Simulation summary

We ran HISS on AgTaO$_{3}$ (C2/m) and found that its calculated smallest direct gap is 3.997 eV.
We ran rVV10 on HfSnS2Se2 (Cm) (remark: without LO-TO splitting) and found that its top optical phonon is 301 cm-1.
When ordered Mg$_{0.4}$Zn$_{0.6}$Te (I$\bar{4}$m2) is calculated with r²SCAN (remark: without LO-TO splitting), the top optical phonon is 304 cm-1.
When BaNi (P63/mmc) is calculated with HSE, the energy of formation is 0.07 eV/atom.
When PbB$_{2}$GeO$_{6}$ (R$\bar{3}$) (on the lattice of CaB2GeO6) is calculated with HSE (remark: without LO-TO splitting), the top optical phonon is 1337 cm-1.
We ran GGA-PBEsol on Na2K (P63/mmc) and found that its density of states within about 0.4 eV of the Fermi level is 0.564 states/eV per atom, its shear modulus (Hill average) is 3.06 GPa, its Young's modulus (Hill average) is 7.86 GPa, its elastic constant C11 is 10.50 GPa, its elastic constant C12 is 4.27 GPa and its elastic constant C13 is 3.38 GPa.
We ran r²SCAN on CdZn3W4O16 (P2) (+2% biaxial strain in the (100) plane, other dimensions held) and found that its static permittivity is 20.6.
We ran r²SCAN on IrNiCuAl$_{3}$ (P4mm) and found that its density is 8.625 g/cm³, its mean distance to the nearest neighbour is 2.529 Å, its lattice constant a is 2.948 Å, its lattice constant c is 8.761 Å and its mean distance from the Ir site to its 14 nearest neighbours is 2.742 Å.
When MgMnO$_{2}$ (P4/mmm) is calculated with HSE (remark: not the ground state), the volume is 10.2 Å³/atom.
When Rb2BaPtO4 (I-4m2) (on the lattice of K2BaPtO4) is calculated with MACE-MPA-0 (machine-learned potential), the lowest optical phonon at the zone centre (negative if imaginary) is 39.04 cm⁻¹.
We ran HSE on HfPdAgAl (F$\bar{4}$3m) (remark: without LO-TO splitting) and found that its top optical phonon is 222 cm-1.
When Ni$_{7}$Ge (Fm$\bar{3}$m) is calculated with r2SCAN+rVV10, the net moment is 0.47 μB/atom.
We ran r2SCAN+rVV10 on TlCu$_{3}$S$_{2}$ (C2/m) and found that its energy of formation is -0.33 eV/atom. Measurements on it find a formation enthalpy of -159 kJ/mol (298 K, EMF).
When Sr$_{2}$CdSi (Amm2) is calculated with GGA-PBEsol, the calculated band gap is 0.00 eV.
When ZrPtSn (F$\bar{4}$3m) (-3% uniaxial strain along [001]) is calculated with WC, the volume is 21.0 Å³/atom.
We ran GGA-PBEsol on WRuCo$_{2}$ (I$\bar{4}$m2) and found that its calculated band gap is 0.00 eV.